According to optB88-vdW, the lead mercury telluride PbHgTe2 in R-3m (at p = 2 GPa) has a volume of 31.7 Å³/atom.
According to PBE0@PBE, Hg3Bi2S2Cl8 in C2/m ((001) in-plane biaxial strain of -3%) has a calculated band gap of 4.85 eV. As measured, unstrained Hg3Bi2S2Cl8 (C2/m) has a band gap of 3.26 eV (optical measurement).
According to RPBE, SiSn in F-43m (remark: doubtful: the gap is so narrow that the bands may be inverted) has a hole mass (harmonic mean over directions) of 0.048 m_e.
At the CHGNet 0.3.0 (machine-learned potential) level, chalcopyrite CuGaS2 in I-42d ((100) in-plane biaxial strain of +2.4%) shows an energy relative to the unstrained cell of 1.987 meV/atom and a mean in-plane stress, positive in tension of 0.686 GPa.
According to DFT-PBE, ordered Hg0.5Zn0.5S in P3m1 (uniaxial [11-20] strain of -1%) has an energy relative to the unstrained cell of 0.479 meV/atom and a uniaxial stress, positive in tension of -0.575 GPa.
According to GW (G0W0@PBE), layered hexagonal AlN in P63/mmc (started as P63/mmc) has a calculated band gap of 4.93 eV. Experimentally, AlN (phase not stated) has a band gap of 6.2 eV (298 K, second group's measurement, ±0.1 eV, optical absorption).
According to DFT-PBEsol, the bismuth scandium oxide BiScO3 in R3c (in the unit cell of BiFeO3) has a calculated smallest direct gap of 3.002 eV.
At the DFT-PBE level, Pb2ZrTiO6 in Imm2 (+1.5% shear strain between [010] and [001]) shows a mean electron effective mass of 0.98 m_e.
According to DFT-r2SCAN, ordered In0.5Al0.5N in Cm ((100) in-plane biaxial strain of -1.2%) has a volume of 12.6 Å³/atom.
According to DFT-PBE, BaFe2P2 in I4/mmm (-1% biaxial strain in the (100) plane) has a density of states within about 0.2 eV of the Fermi level of 0.503 states/eV per atom.
At the DFT-PBEsol level, ceria (CeO2) ((111) in-plane biaxial strain of +2%) (remark: without LO-TO splitting) shows a highest zone-center phonon frequency of 425 cm-1. Experiment gives unstrained CeO2 (cubic fluorite, Fm-3m) a highest zone-centre phonon of 462 cm⁻¹ (powder, Raman spectroscopy).
According to MEAM (force field), B2 AlPd (uniaxial [110] strain of -1.6%) has a lowest optical phonon at the zone centre (negative if imaginary) of 248.2 cm⁻¹.
According to rev-vdW-DF2, Ge2SbAlTe5 in P3m1 ((0001) in-plane biaxial strain of +1%) has a lattice constant a of 4.225 Å, a lattice constant c of 16.70 Å, a density of 5.995 g/cm³, a mean distance to the nearest neighbour of 2.920 Å, a shortest distance from Te to its first shell of neighbours of 2.803 Å and a longest distance from Te to its first shell of neighbours of 3.241 Å.
At the GW (G0W0@PBE) level, ordered Ga0.25Al0.75N in P-4m2 (at p = 20 GPa) shows a calculated smallest direct gap of 4.839 eV. In experiments on Ga0.25Al0.75N (alloy, wurtzite, P63mc), the band gap is 5.25 eV (film, 300 K, deep-UV photoluminescence).
According to DFT-PBEsol, the La-Zn compound LaZn in Pm-3m has a density of 6.763 g/cm³, a mean distance to the nearest neighbour of 3.194 Å, a lattice constant a of 3.688 Å and a mean distance from the La site to its 8 nearest neighbours of 3.194 Å. When it is measured, a = 3.75 Å (B2 (CsCl type)).
At the PET-MAD-S 1.6+D3(BJ) (machine-learned potential) level, ordered In0.5Al0.5Sb in R3m (at p = 1 GPa) shows a volume of 31.0 Å³/atom.
According to rev-vdW-DF2, Ge2Ga2S5 in P-3m1 has a formation energy of -0.50 eV/atom.
At the PET-OMat-S (machine-learned potential) level, the Nb-Ru-Rh-Co compound NbRuRhCo in Pmmm ((001)-plane biaxial strain: +4.5%, cell clamped out of plane) shows an energy relative to the unstrained cell of 85.69 meV/atom and a mean in-plane stress, positive in tension of 20.17 GPa.
According to DFT-PBE, the Fe-Co-Ni compound Fe4Co3Ni in P4/mmm (uniaxial [110] strain of +1.5%) has a mean transverse strain of -0.638 %.
At the PET-OMat-S (machine-learned potential) level, WCoPtNi in Pmmm shows a volume of 13.1 Å³/atom.
At the DFT-PBEsol level, Ta2CS in R-3m ((10-10) in-plane biaxial strain of -1.2%) shows a density of states within about 0.2 eV of the Fermi level of 0.323 states/eV per atom, a mean Fermi velocity of 5.826 10⁵ m/s, an energy relative to the unstrained cell of 5.394 meV/atom and a mean in-plane stress, positive in tension of -5.432 GPa.
At the DFT-PBEsol level, ordered LaAl1.5In0.5 in Pmm2 ((001) in-plane biaxial strain of +2%) shows a volume of 25.1 Å³/atom.
At the revPBE level, the Li-Hg compound Li3Hg in Fm-3m shows a bulk modulus of 33 GPa.
According to DFT-PBEsol, the barium copper titanium oxide BaCuTiO4 in I4mm (at p = 4 GPa) has a lattice constant a of 3.689 Å, a lattice constant c of 12.52 Å, a density of 6.097 g/cm³, a mean distance to the nearest neighbour of 2.023 Å, a shortest distance from Ti to its first shell of neighbours of 2.014 Å and a longest distance from Ti to its first shell of neighbours of 2.014 Å.